Calculated properties

1. tetragonal Zr$_{2}$LaNaO$_{6}$ in P4/mmm: DFT (PBEsol) formation energy per atom -3.23 eV per atom
2. rhombohedral Nb$_{2}$CSi in R$\bar{3}$m: DFT (PBE) formation energy per atom -0.45 eV per atom
3. rhombohedral GeSiCSn in R3m: r²SCAN+rVV10 formation energy per atom 0.25 eV per atom
4. tetragonal tantalum tetraiodide in P4/mcc: MACE-MPA-0 (machine-learned potential) V/N 45.5 Å^3/atom
5. orthorhombic Ni$_{2}$Pd in Immm: MACE-MPA-0 (machine-learned potential) G$_{Hill}$ 72.94 GPa, VRH-averaged elastic modulus E 193.0 GPa, Hill-averaged Poisson ratio 0.323, longitudinal sound velocity v$_{l}$ (polycrystalline) 5.313 km/s, shear sound speed (polycrystalline) 2.717 km/s, Debye temperature derived from elastic moduli 390.1 K
6. LaTi2NbO7 in Cmcm, on the lattice of LaY2NbO7: DFT (PBE) maximum local spin moment 0.633 μ_B
7. orthorhombic MoW$_{3}$S$_{8}$ in Pmm2, (010) biaxial strain, ε = -0.5%: PBE+D3(BJ) hole eff. mass (directional harmonic avg.) 0.682 mₑ, strain energy per atom 0.914 meV/atom, avg. in-plane stress (+ = tension) -1.518 GPa
8. orthorhombic AlSc$_{3}$N$_{4}$ in Pmmm, (100) biaxial strain, ε = -0.75%: DFT (PBEsol) (remark: doubtful: the gap is so narrow that the bands may be crossed or inverted) theoretical direct band gap 0.141 eV
9. natrite (sodium carbonate): DFT (PBEsol) theoretical direct band gap 4.016 eV
10. ZrYCl$_{2}$, isolated sheet, +2.4% in-plane biaxial strain: r2SCAN meta-GGA (remark: without LO-TO splitting) highest Γ-point phonon frequency 291 cm⁻¹
11. Sb2FeGaO6 in R3: PBEsol+U maximum local spin moment 4.171 μ_B
12. bcc iron in Im$\bar{3}$m: DFT-LDA V/N 10.5 Å^3/atom; vs experiment: volume = 11.64 Å³/atom (10 K, diffraction)
13. monoclinic V$_{3}$TiO$_{8}$ in P2/m: DFT (PBEsol) V/N 9.9 Å^3/atom
14. cubic perovskite NiLaO$_{3}$, under 2 GPa: DFT (PBEsol) V/N 10.8 Å^3/atom; vs experiment: NiLaO3 (R-3c) at ambient pressure: volume = 11.25 Å³/atom (diffraction)
15. GeWTe$_{3}$, isolated sheet: DFT (PBEsol) mean nearest-neighbour distance 2.560 Å, vertical distance between the top and bottom atoms 3.579 Å, cell length a 6.713 Å, mean W-site bond distance (CN = 6) 2.783 Å
16. monoclinic Sn$_{3}$Si$_{3}$C$_{4}$Ge$_{2}$ in Cm, (001) biaxial strain, ε = +1%: DFT (PBE) DOS within ~0.4 eV of E$_{F}$ 0.120 states/eV per atom